[DFT-PBEsol] anatase hafnium(IV) oxide in I41/amd, #141, +1% uniaxial strain parallel to [001]: volume per atom = 13.8 Å3/atom [measured: unstrained HfO2 (P21/c): volume 11.53 Å³/atom (diffraction)]